DFT results

- (As4S6)(AsCl3)(SCl4) (P1, no. 1): r2SCAN+D4 density 2.63 g/cm³, energy above competing phases 194 meV/atom
- Rb3SbS4 (I-43m, no. 217): r2SCAN meta-GGA volume 32.8 Å³/atom; vs experimental value: Rb3SbS4 (Pnma): volume 32.73 Å³/atom (diffraction)